Computed values

According to M06-HF, antifluorite dimagnesium carbide (ε_[111] = -2%, uniaxial) has a theoretical Eg^dir of 6.258 eV.
According to B3PW91, geikielite (magnesium metatitanate) (ε_[0001] = -4.5%, uniaxial) has a theoretical Eg^dir of 5.628 eV. Experiment gives unstrained MgTiO3 (geikielite, R-3) a band gap of 3.7 eV.
According to HSE06, BaSn2O3 in C2/c has a theoretical Eg^dir of 2.296 eV.
According to HSE06, karrooite (magnesium dititanate) (ε_biax = +0.8% in the (010) plane) has a theoretical Eg^dir of 4.491 eV. As measured, unstrained MgTi2O5 (Cmcm) has a band gap of 3.6 eV (298 K).
According to evGW@r²SCAN, orthorhombic Al2 Ga1 In3 P6 in C222 has a theoretical Eg^dir of 2.438 eV.
At the evGW@r²SCAN level, orthorhombic Ag1 Ca1 La1 S2 Se1 in Cmcm (in the PbLaAgS2Se lattice) shows a theoretical Eg^dir of 3.512 eV.
According to HSE06, monoclinic indium disilicate in C2/m has a theoretical Eg^dir of 4.812 eV.
At the HSE06@PBE level, rhombohedral B1 Be2 F2 K1 O3 in R32 shows a theoretical Eg^dir of 8.163 eV. When it is measured, the optical gap is 8.43 eV (UV absorption edge).
According to LDA, trigonal Bi4 Si1 Te7 in P-3m1 (under biaxial strain of +1.5% in the (0001) plane, other dimensions fixed) has a theoretical Eg^dir of 0.461 eV.
According to LDA+SOC, tetragonal Ca2 Cs1 K1 Sb2 in P4mm has a theoretical Eg^dir of 1.298 eV.
According to sX-LDA, tetragonal carbon dioxide in P42/mnm (at 1 GPa) has a theoretical Eg^dir of 8.473 eV and a mh* (harmonic average over directions) of 2.793 m₀.
According to QSGW, Se in C2221 has a theoretical Eg^dir of 2.359 eV. In the lab, Se (P3221) shows a smallest direct gap of 1.95 eV (at an unstated temperature).
According to DD-r²SCANH, trigonal S5 Se1 W3 in P3m1 has a theoretical Eg^dir of 1.823 eV.
According to HSE06, WMoS4 in Amm2 has a theoretical Eg^dir of 2.150 eV. In the lab, Mo0.5W0.5S2 (alloy, 2H, P63/mmc) shows a smallest direct gap of 1.94 eV (80 K, reflectance spectroscopy).
According to B1WC, orthorhombic Mg2 S1 Se2 Te1 Zn2 in Amm2 has a theoretical Eg^dir of 1.861 eV and a median ħω of optical transitions of 6.500 eV.
At the optB88-vdW level, trigonal Al1 As2 In2 P1 in P3m1 (at 6 GPa) shows a theoretical Eg^dir of 0.909 eV.